1. KFe2As2 (I4/mmm): AM05 net spin moment 0.3 μ_B/atom
2. BiSbSeTe2 (R3m), 2D form, layer count 1: PBE0@PBE computed direct gap Eg,dir 1.986 eV
3. (100)-oriented ε-Cu3Sn surface (Pmmn), 8.5 Å thick: GGA-PBEsol E_surf 1.1 J m-2
4. 8H-SiC, P incorporated on the C sublattice (P_C) (site 2 of 4), with 12.5% phosphorus: r²SCAN (remark: doubtful) total spin magnetic moment of the cell 0.200 μ_B, highest spin moment of any atom 0.015 μ_B
5. ZrPtS2Se2 (P3m1), neutral Se antisite on the S site (Se_S) (next to 3 Zr), 24-atom supercell: r2SCAN+D3(BJ) N(E) within ~0.4 eV of EF 0.081 states/eV per atom
6. (100)-oriented TiMo3CN surface (Imm2), 6.4 Å thick: GGA-PBE work function 4.0 eV
7. TiHfCN (I-4m2), vanadium incorporated on the Ti sublattice, 1-in-8 replacement: r2SCAN+rVV10 N(E) within ~0.4 eV of EF 0.289 states/eV per atom
8. (100)-oriented Mg2Zn3Te5 surface (Imm2), 6.6 Å thick: GGA-PBEsol E_vac − E_CBM 3.7 eV
9. GeSi15 (Amm2), In incorporated on the Si sublattice (In_Si) (site 4 of 8), 1-in-30 replacement: PET-OMat-S (machine-learned potential) substitution energy E_sub 1.3 eV
10. HfZrSi2O8 (Pm), neutral O interstitial, 24-atom cell, from the pure elements: GGA-PBEsol (remark: doubtful: it includes the strain energy of another functional's geometry) defect formation enthalpy ΔHf 1.1 eV
11. HfCl4 (P2/c): PBE+D3(BJ) V/N 27 Å3/atom [experimental value: volume 27.35 Å³/atom (diffraction)]
12. Ca3PbF8 (Pm-3m), neutral Pb-on-Ca antisite, 24-atom cell: GGA-PBE average outward displacement of the defect's nearest neighbors 0.108 Å, maximum host-atom displacement 0.110 Å
13. CdTl2In2As4Se (R3m): r²SCAN (remark: doubtful: it includes the strain energy of another functional's geometry) heat of formation -0.3 eV per atom
14. YCo2Ni2B (C222): GGA-PBE (remark: doubtful) N(E) within ~0.4 eV of EF 0.961 states/eV per atom, spin polarization ratio near the Fermi energy -32.09 %, highest spin moment of any atom 0.484 μ_B
15. (110)-oriented zinc-blende InBi surface, 9.5 Å thick: GGA-PBEsol ⟨dNN⟩ 2.894 Å, geometric slab thickness excluding atomic radii 7.804 Å, minimum atomic pair distance r_min 2.885 Å
16. (11-20)-oriented LiGaAsI surface (R3m), 10.4 Å thick: HSE06@PBE E_vac − E_CBM 3.8 eV
17. (010)-oriented Al4PAs3 surface (Cm), 6.0 Å thick: r²SCAN ionization potential 5.8 eV
18. (100)-oriented TiSnO4 surface (I-4m2), 3.8 Å thick: HSE03 E_vac − E_CBM 4.5 eV
19. (11-20)-oriented CdHg2Se3 surface (P3m1), 4.3 Å thick: HSE ionization potential 5.9 eV
20. RbAlF4 (P4/mbm): PBE0 computed E_gap 10.2 eV
21. β-cristobalite SiO2 (I-42d), (110) surface, 5.3 Å film: RPBE+D3 ionization potential 7.1 eV [experimental value: SiO2 (amorphous): ionisation energy 9.4 eV]
22. FeSb2 (Pnnm), (010) surface, 9.6 Å film: SevenNet-l3i5 (machine-learned potential) E_surf 0.7 J m-2
23. thortveitite (Sc2Si2O7) (C2/m), (110) surface, 5.1 Å thick: GGA-PBE ionization potential 7.1 eV
24. (010)-oriented SiSn surface (Cm), 4.2 Å layer with hydrogen surface passivation: r²SCAN ionization potential 5.1 eV